Within hybrid DFT (HSE06), rhombohedral BaSiF6 (R-3m) is found to have a calculated smallest direct gap of 10.30 eV. Within PET-MAD, harmonic, on a structure that the potential relaxed and DFT didn't, rhombohedral Ir3Pt2P2 (R-3m) is found to have a frequency of the softest zone-centre optic mode with a machine-learning interatomic potential (negative when imaginary) of 61 cm⁻¹, a maximum phonon frequency at Γ from a machine-learned interatomic potential (no NAC) of 415 cm⁻¹, a minimum phonon frequency over cell-doubling q-points with a machine-learned interatomic potential (negative values denote imaginary frequencies) of 32 cm⁻¹, a frequency of the most unstable phonon mode with a machine-learned interatomic potential (negative, or 0 if all modes are stable) of 0 cm⁻¹, a highest phonon wavenumber calculated with a machine-learning force field of 453 cm⁻¹ and an average vibrational frequency calculated with a machine-learned force field of 193 cm⁻¹. Within DFT (r2SCAN), tetragonal Co2B (I4/mcm) is found to have a maximum atomic magnetic moment μ_max of 1.43 Bohr magnetons, an absolute DOS spin polarization at E_F of 46 % and an energy by which FM order is favored over the best competing order of 46 meV per magnetic atom. Measurements on Co2B (I4/mcm) find an ordered moment of 0.8 μB (tetragonal CuAl2-type, for Co). monoclinic MgCuZn3 (Cm) was studied in DFT (r2SCAN), where its enthalpy of formation equals -0.13 eV per atom. Within DFT (r2SCAN), BaAl2Ge (Cmcm) is found to have an enthalpy of formation of -0.41 eV per atom. Within hybrid DFT (HSE06), trigonal Fe3Ga5O12 (P-3m1) is found to have a calculated band-gap energy of 3.12 eV. orthorhombic Fe5AgSe2 (Cmcm) was studied in r²SCAN+rVV10, where its volume per atom equals 16.8 A^3/atom. trigonal NiPd3Cu2 (P-3m1) was studied in DFT-PBEsol (remark: the magnetic order is undecided), where its magnetization M equals 0.18 μB/atom. tetragonal La2CoN2 (I4/mmm) (double counting: following, bands: r2scan, kelvin: 600) was studied in r²SCAN+DMFT at 600 K, where its relative DMFT spectral weight of the magnetic ions at the poorer gap edge (taken as 0 for no gap or a gap set by a wide band) equals 0.00 %. Within hybrid DFT (HSE06), beta′-As2Te3 (P21/m) is found to have a calculated band-gap energy of 0.69 eV. Experiment gives As2Te3 (monoclinic, C2/m) a band gap of 1.0 eV (0 K). The (110) surface of Ti2CoPd5 (Cmcm) was studied in DFT-PBEsol, where its surface energy γ equals 2.16 J/m². Within r²SCAN+U, a (0 1 1)-oriented surface of monoclinic MnFeF5 (P2_1/c) is found to have a surface energy γ of 0.55 J/m².